1. CoZn3O4 (space group Pm, #6), aluminum incorporated on the zinc sublattice (site 3 of 3), site fraction 1/12: PBE total magnetic moment per cell 0.000 μB, largest single-site spin moment (m_max) 2.418 μB
2. TiSiC2(11-20) slab (space group P3m1, #156), d_slab = 6.5 Å: HSEsol ionization potential (IP) 4.72 eV
3. HfO2 (space group P42/nmc), (100) surface, 10.8 Å film: MACE-MPA-0 (machine-learned potential) γ_surf 1.01 J/m2
4. HfPt3S3Se5 (space group Pm, #6), 2D form, number of layers: 1: PBE+D3(BJ) (remark: doubtful) electron affinity χ 4.75 eV
5. ordered MoSSe0.5Te0.5 (space group Cm, #8), 2D form, number of layers: 1: PBE+D3(BJ) calculated min. direct gap 1.496 eV
6. ordered InSe0.75S0.25 (space group Cm, #8), 2D form, number of layers: 1: PBE+D3(BJ) (remark: doubtful) ionization potential (IP) 6.04 eV
7. TiMoSe4 (space group P-6m2, #187), sulfur incorporated on the selenium sublattice (next to 3 Mo), site fraction 1/16: PBE+D3(BJ) average DOS within approximately ±0.4 eV of the Fermi level 0.279 states/eV per atom
8. beta-Sn3N4(0001) slab (space group P6_3/m, #176), d_slab = 3.4 Å: PBEsol ionization potential (IP) 6.13 eV [expt.: Sn3N4 (Fd-3m): ionisation energy = 5.9 eV (film)]
9. CdSiN2(11-20) slab (space group R3m, #160), d_slab = 6.3 Å: WC electron affinity χ 4.44 eV
10. rocksalt YSb (space group Fm-3m, #225): optB88-vdW volume per atom 29.7 A^3/atom [expt.: volume = 29.28 Å³/atom (diffraction)]
11. ordered Ga0.5Al0.5As(100) slab (space group Pmn2_1, #31), d_slab = 8.0 Å: r²SCAN mean nearest-neighbour distance 2.432 Å, geometric slab thickness excluding atomic radii 6.505 Å, shortest interatomic distance d_min 2.418 Å
12. RhAl3(110) slab (space group P4/mmm, #123), d_slab = 6.1 Å: MACE-MPA-0 (machine-learned potential) γ_surf 1.28 J/m2